DFT results

MnFe4Pt3Pd4 in Pmmm by r2SCAN (remark: not the ground state) → theoretical band gap 0.00 eV
Cd3MgZn2Se5Te in Cm by GLLB-SC → theoretical band gap 1.80 eV
Cs2GeClBr3 in Immm, ε_biax = -1% in the (001) plane by PBEsol → theoretical band gap 1.10 eV
Pt2CuGa in P4/mmm by PBEsol → theoretical band gap 0.00 eV
RhCoNi2Cu2 in Cm by HISS → theoretical band gap 0.00 eV
bcc Ar in Im-3m, external pressure of 6 GPa by HISS → theoretical band gap 11.97 eV [experiment: Ar (Fm-3m) at ambient pressure: optical gap = 12.06 eV (n=1 exciton in vacuum-ultraviolet absorption)]
Cd2HgSnTe4 in P1 by r2SCAN → theoretical band gap 0.64 eV
Sn2Te3 in R-3m, on the lattice of Pt2Te3 by HSE06 → theoretical band gap 0.00 eV